ordered ZnS₀.₈Se₀.₂ (#8) by r2SCAN (remark: without LO-TO splitting) -> highest zone-center phonon frequency 333 cm-1
CMn₂ (#164) by PBEsol (remark: without LO-TO splitting) -> highest zone-center phonon frequency 638 cm-1
BaSiN₂ (#122), +2.4% isotropic strain within the (110) plane by SOGGA11 (remark: without LO-TO splitting) -> highest zone-center phonon frequency 991 cm-1
barium sulfide (BaS) (#194) by r2SCAN (remark: without LO-TO splitting) -> highest zone-center phonon frequency 254 cm-1; vs experiment: BaS (Fm-3m): highest zone-centre phonon = 150 cm⁻¹ (infrared reflection TO mode)
Ti2CuB2 (Cmmm) by PET-OMAD-S (machine-learned potential) (remark: without LO-TO splitting) -> highest zone-center phonon frequency 833 cm-1
LaRhGa₃ (#107), lattice parameters set to LaRhSi₃ values by HSE06 (remark: without LO-TO splitting) -> highest zone-center phonon frequency 287 cm-1
rock-salt SrO (Fm-3m), +1.6% biaxial strain in the (001) plane, other dimensions held by PBEsol (remark: without LO-TO splitting) -> highest zone-center phonon frequency 213 cm-1; vs experiment: unstrained SrO (Fm-3m): highest zone-centre phonon = 227 cm⁻¹ (infrared dielectric response)
Be₂F₃I (#8) by PET-MAD-S 1.6+D3(BJ) (machine-learned potential) (remark: without LO-TO splitting) -> highest zone-center phonon frequency 1027 cm-1
Ti2N (R-3m), at 8 GPa by r2SCAN (remark: without LO-TO splitting) -> highest zone-center phonon frequency 647 cm-1
Pd₃Au (#139), -1.5% isotropic strain within the (100) plane by PBEsol (remark: without LO-TO splitting) -> highest zone-center phonon frequency 218 cm-1
RbAu (Fm-3m), on the lattice of CsAu by PET-OMAD-S (machine-learned potential) (remark: without LO-TO splitting) -> highest zone-center phonon frequency 55 cm-1
GaAl₄BP₆ (#8) by GFN1-xTB (tight binding) (remark: without LO-TO splitting) -> highest zone-center phonon frequency 547 cm-1
Lu2PbI2 (R-3m), -2.25% biaxial strain in the (0001) plane by rVV10 (remark: without LO-TO splitting) -> highest zone-center phonon frequency 139 cm-1
MgCoGe (#129) by HISS (remark: without LO-TO splitting) -> highest zone-center phonon frequency 319 cm-1
CrAg₃Se₄ (#215) by HSE06 (remark: doubtful: the cell isn't fully relaxed; without LO-TO splitting) -> highest zone-center phonon frequency 285 cm-1
TiNiPd₂ (#123) by r2SCAN (remark: without LO-TO splitting) -> highest zone-center phonon frequency 230 cm-1
B₅P₃AsSb (#160) by GFN1-xTB (tight binding) (remark: without LO-TO splitting) -> highest zone-center phonon frequency 780 cm-1
CsKCdO₂ (#12) by r2SCAN (remark: without LO-TO splitting) -> highest zone-center phonon frequency 506 cm-1
Li₂MgSnTe₄ (#10) by r2SCAN (remark: without LO-TO splitting) -> highest zone-center phonon frequency 241 cm-1
In2Ga2PSbAs2 (Pm), on the lattice of In2Al2PSbAs2 by r2SCAN (remark: without LO-TO splitting) -> highest zone-center phonon frequency 315 cm-1
Ba2GeSe4 (P21/m) by PBEsol (remark: without LO-TO splitting) -> highest zone-center phonon frequency 285 cm-1
VZn₃ (#221) by PET-OMAD-S (machine-learned potential) (remark: without LO-TO splitting) -> highest zone-center phonon frequency 276 cm-1
BaAgSeF (P4/nmm) by r2SCAN (remark: without LO-TO splitting) -> highest zone-center phonon frequency 268 cm-1
KMgSb (P4/nmm) by PET-OMAD-S (machine-learned potential) (remark: without LO-TO splitting) -> highest zone-center phonon frequency 259 cm-1